optB88-vdW run on Sr3TiAl2O9 [P-3m1] finished: near-Fermi-level density of states (DOS, window half-width ≈ 0.4 eV) = 0.554 states/eV per atom
PBEsol run on HgIn2PbI3Cl [P1], P1 order with 40% unlike pairs (remark: doubtful) finished: electron band mass = 0.32 m0
SCAN+rVV10 run on cubic manganese ditelluride [Fd-3m] finished: near-Fermi-level density of states (DOS, window half-width ≈ 0.4 eV) = 0.391 states/eV per atom, maximum atom-resolved spin moment = 3.681 Bohr magnetons, relative energy E_rel (reference: R-3m structure) = 8.04 meV/atom [measured: MnTe2 (pyrite, Pa-3): ordered moment = 5 μB (for Mn)]
PBEsol run on orthorhombic As1 Cu3 S3 Se1 [Ama2] finished: V/N = 18.7 Å³ per atom
PET-OMat-S (machine-learned potential) run on orthorhombic intermetallic Hf3TiPt6 [Amm2], biaxial ε∥ = +1%, (001) plane finished: V/N = 17.6 Å³ per atom
r2SCAN+D4 run on triclinic O7 P4 S1 [P-1] (remark: doubtful: it includes the strain energy of another functional's geometry) finished: formation enthalpy = -1.76 eV/atom
WC run on ThPb [P4/mmm] finished: theoretical energy band gap = 0.00 eV
r2SCAN run on tetragonal CaTiMnP2 (calcium titanium manganese phosphide) [I-4m2] (remark: doubtful: it relaxed to a cell whose proportions differ from the given one's by over 8%) finished: V/N = 18.4 Å³ per atom
PBEsol run on La4PTe2O [P2/m] finished: Debye temperature from elastic constants = 271.4 K
LDA run on monoclinic Cd2 Se3 Sn2 Te1 [C2/m], P = 1.5 GPa finished: theoretical energy band gap = 0.00 eV
PBEsol run on triclinic NaCuI6 (sodium copper iodide) [P-1], keeping the NaAuI6 lattice finished: Debye temperature from elastic constants = 90.60 K
optB88-vdW run on monoclinic Hf1 Se3 Ta1 Te1 [Pm] (remark: doubtful: it includes the strain energy of another functional's geometry) finished: formation enthalpy = -0.93 eV/atom
r2SCAN run on orthorhombic Al1 B3 N1 P3 [Amm2] finished: harmonic mean of the directional hole effective masses = 0.314 m0, isotropic shear modulus μ (Hill approximation) = 136.9 GPa, Young's modulus E in the Hill approximation = 321.7 GPa, Poisson's ratio (Hill) = 0.175, Vickers hardness predicted by an empirical model = 20.66 GPa
r2SCAN run on hexagonal CrMoC2 (chromium molybdenum carbide) [P-6m2] finished: bulk modulus B0 = 355 GPa
r2SCAN run on Hf2ZrTiN4 [C2/m], -1.5% biaxial strain in the (100) plane finished: lattice constant a = 10.61 Å, lattice parameter b = 3.122 Å, unit cell dimension c = 5.409 Å, theoretical density = 10.38 g/cm^3, mean distance to the closest neighbouring atom = 2.196 Å, d_min(Ti–first shell) = 2.212 Å
r2SCAN+D3(BJ) run on C28H30O2S2 [P-1], at 4 GPa (remark: doubtful: the cell isn't fully relaxed) finished: V/N = 7.7 Å³ per atom [measured: C28H30O2S2 (P-1) at ambient pressure: volume = 9.95 Å³/atom (293 K, diffraction)]
PBEsol run on orthorhombic intermetallic IrRu5 [Cmmm], P = 3 GPa finished: near-Fermi-level density of states (DOS, window half-width ≈ 0.2 eV) = 0.960 states/eV per atom
HSEsol run on orthorhombic Sr2Cu2O5 (strontium copper oxide) [Pbam], ε_[100] = +1.2%, uniaxial finished: strain energy per atom = 0.754 meV/atom, tension-positive uniaxial stress = 1.669 GPa
mBEEF run on monoclinic RbNaZnO2 (rubidium sodium zinc oxide) [C2/c] finished: theoretical minimum direct energy gap = 2.590 eV
PBEsol run on hexagonal SmCo3B2 (samarium cobalt boride) [P6/mmm] finished: near-Fermi-level density of states (DOS, window half-width ≈ 0.2 eV) = 1.966 states/eV per atom, degree of spin polarisation around EF = 72.72 %, maximum atom-resolved spin moment = 5.275 Bohr magnetons
HSE06 run on orthorhombic As1 N3 Zn2 [Cmc21] finished: V/N = 11.6 Å³ per atom
LDA+SOC run on La2Pd4GaAl3 [P-4m2], -3.6% uniaxial strain along [001] (remark: doubtful) finished: near-Fermi-level density of states (DOS, window half-width ≈ 0.2 eV) = 0.587 states/eV per atom, strain energy per atom = 3.864 meV/atom
r2SCAN run on Ba2BiAsO6 [Fm-3m] (remark: without LO-TO splitting) finished: ω_max(Γ) = 694 cm⁻¹
GW (G0W0 from HSE06) run on monoclinic H8 N2 Si2 [P21/c], P = 2 GPa finished: theoretical minimum direct energy gap = 5.267 eV